Calculated properties

compound	space group	system	method	volume [Å³/atom]	observed
UCa2Sb2O10	C2/m	-	SevenNet-0 (machine-learned potential)	14.7	-
YAl3O6	R-3	-	MS-B86bl	10.7	-
Ga4CaO7	C2/c	-	GFN1-xTB (tight binding)	13.3	volume 13.36 Å³/atom (diffraction)
CoPd2PtTe6	R-3	at 0.5 GPa	HSE12s	22.7	-